Simulation summary

When Pt2CdZnMg2O8 (Imm2) (uniaxial strain ε = +1% along [010]) is calculated with GGA-PBEsol, the volume is 11.6 Å³/atom. We ran HSE06 hybrid DFT on WPb2O5 (C2/c) and found that its volume is 15.1 Å³/atom. When PdMn3C (Pm-3m) is calculated with N12 (remark: not the ground state), the volume is 11.4 Å³/atom. We ran rev-vdW-DF2 on N (C2/c) and found that its volume is 21.1 Å³/atom. We ran GGA-PBEsol on P2O3 (Fdd2) and found that its volume is 18.0 Å³/atom. Experiment gives P2O3 (P21/m) a volume of 16.60 Å³/atom (diffraction). When Pb4S2SeTe (C2/m) is calculated with DFT-LDA, the volume is 26.9 Å³/atom. We ran r2SCAN meta-GGA on Ag2ZnPbTe4 (I-42m) and found that its volume is 33.0 Å³/atom. When B2 ZnLu is calculated with BLYP, the volume is 21.4 Å³/atom. When ZnLu (Pm-3m) is measured, the volume is 21.27 Å³/atom (diffraction). We ran SevenNet-l3i5 (machine-learned potential) on Sn4Cu3 (C2/m) and found that its volume is 20.9 Å³/atom. We ran rigid-ion Morse (force field) on Sr2Ti2SnO8 (C2/m) and found that its volume is 14.4 Å³/atom. When Ag2MgSiS4 (I-4) is calculated with AM05, the volume is 21.2 Å³/atom. We ran HSE06 hybrid DFT on AlGaNiAg (P4mm) and found that its volume is 14.2 Å³/atom. We ran r2SCAN meta-GGA on Heusler VGaFe2 (-1.5% biaxial strain parallel to (001)) and found that its volume is 11.1 Å³/atom. We ran HSE06 hybrid DFT on tetragonal TiBaO3 and found that its volume is 12.9 Å³/atom. When TiBaO3 (P4mm) is measured, the volume is 12.85 Å³/atom (diffraction). When Al3InSb2P2 (P3m1) is calculated with rMS-RPBEl, the volume is 26.6 Å³/atom. We ran mBEEF on Ga2Ru (Fddd) (3 GPa) and found that its volume is 13.6 Å³/atom.